compound & space group & method & average volume per atom [Å³/atom] & experiment \\
\hline
alpha-lithium metagallate & R-3m & MACE-MPA-0 (machine-learned potential) & 9.1 & LiGaO2 (Pna21): volume 10.75 Å³/atom (diffraction) \\
orthorhombic Sn$_{2}$Si$_{2}$GeC$_{3}$ & Fmm2 & PBE & 15.7 & - \\
spinel calcium chromite & - & MACE-MPA-0 (machine-learned potential) & 12.2 & CaCr2O4 (Pmmn): volume 11.79 Å³/atom (diffraction) \\
hexagonal Zr$_{5}$GaSn$_{3}$ & P6$_{3}$/mcm & PBEsol & 20.7 & volume 21.21 Å³/atom (diffraction) \\